SOGGA gives MgZn2Be3As3H3 (space group R3) an energy of formation of 0.04 eV/atom. DFT (r2SCAN) predicts that GaAl₂N₃ (space group P4/nmm) (under biaxial strain of -1.2% in the (110) plane) has a strain normal to the (110) plane of 1.060 %. DFT (r2SCAN) gives Ag2SnS2Te (space group Cmc21) a volume of 27.3 Å³/atom. mBEEF gives ordered LiTe₀.₅S₁.₅ (space group Cc) (remark: doubtful) a hole mass (harmonic mean over directions) of 0.660 m_e. DFT (PBEsol) predicts that Li₂GeN₂ (space group I4/mmm) (remark: without LO-TO splitting) has a top optical phonon of 949 cm-1. DFT-LDA predicts that HfZn₃ (space group P4/mmm) has a density of states within about 0.2 eV of the Fermi level of 0.422 states/eV per atom. optB88-vdW predicts that AgInZrSe3 (space group P21/m) has a volume of 25.8 Å³/atom. DFT-LDA gives Tl2Se (space group P-3m1) a density of states within about 0.2 eV of the Fermi level of 0.075 states/eV per atom. hybrid DFT (HSE06) predicts that LiRhF₄ (space group Cmmm) (-1.2% [010] uniaxial strain) has a computed smallest direct gap of 3.909 eV, an energy relative to the unstrained cell of 0.161 meV/atom and a uniaxial stress, positive in tension of -0.425 GPa. DFT (PBEsol) predicts that In₄Al₃N₇ (space group R3m) has an elastic constant C13 of 89.86 GPa, an elastic constant C33 of 330.7 GPa, an elastic constant C44 of 54.60 GPa, a Poisson's ratio (Hill average) of 0.311, a Vickers hardness (empirical estimate) of 10.23 GPa and a longitudinal speed of sound in a polycrystal of 6.586 km/s. PET-OMat-S (machine-learned potential) gives MnSe (space group Cmc21) (remark: doubtful) a volume of 26.1 Å³/atom. Experimentally, MnSe (P63mc) has a volume of 24.70 Å³/atom (diffraction). PET-MAD-S 1.6 (machine-learned potential) gives CdHgTeSe (space group Cm) a bulk modulus of 42 GPa. rVV10 gives ordered Si₀.₅Ge₀.₅S (space group Cm) a density of 2.916 g/cm³, a mean distance to the nearest neighbour of 2.230 Å, a mean distance from Si to its 4 nearest neighbours of 2.323 Å and a mean distance from Ge to its 4 nearest neighbours of 2.361 Å. BEEF-vdW gives HfAu₄ (space group I4/m) a density of states within about 0.2 eV of the Fermi level of 0.299 states/eV per atom. HSEsol predicts that VWRhPt (space group Pmmm) (under +4.5% shear between [100] and [001]) has a density of states within about 0.2 eV of the Fermi level of 0.381 states/eV per atom, a mean Fermi velocity of 7.454 10⁵ m/s, an energy relative to the unstrained cell of 17.33 meV/atom and a shear stress of 8.923 GPa. DFT-LDA predicts that F (space group P21/c) has a lowest optical phonon at the zone centre (negative if imaginary) of 108.2 cm⁻¹. DFT (r2SCAN) predicts that ordered TiSi₀.₅Sn₀.₅ (space group I-4m2) (at the lattice parameters of Ti₂AlSn) has a resistivity times mean free path, ρλ (in the basal plane) of 14.45 10⁻¹⁶ Ω m² and a resistivity times mean free path, ρλ (along c) of 11.18 10⁻¹⁶ Ω m². optB86b-vdW gives HfTiPd₂W₂ (space group Imm2) a density of states within about 0.2 eV of the Fermi level of 1.052 states/eV per atom. r2SCAN+SOC gives ScZrW₄ (space group F-43m) (under biaxial strain of -0.75% in the (111) plane) a volume of 18.2 Å³/atom. DFT (r2SCAN) predicts that Nb₃MoW₂Ru₃Ni₃ (space group P-1) has a density of 11.81 g/cm³, a mean distance to the nearest neighbour of 2.698 Å, a lattice constant a of 5.408 Å, a lattice constant b of 5.456 Å, a lattice constant c of 6.678 Å and a mean distance from Mo to its 12 nearest neighbours of 2.726 Å. hybrid DFT (HSE06) predicts that CdS (space group R3m) (+2.25% equibiaxial strain in (0001), other strain components zero) has a lowest optical phonon at the zone centre (negative if imaginary) of 33.16 cm⁻¹. MACE-MPA-0 (machine-learned potential) gives MgPt₂Al (space group I4/mmm) an energy of formation of -0.95 eV/atom. DFT (PBEsol) gives KLiSnS2 (space group C2/m) a volume of 25.9 Å³/atom. PET-OMat-S (machine-learned potential) gives In₅GaAs₆ (space group P31m) a longitudinal speed of sound in a polycrystal of 3.997 km/s, a transverse speed of sound in a polycrystal of 2.255 km/s and an elastic Debye temperature of 244.2 K.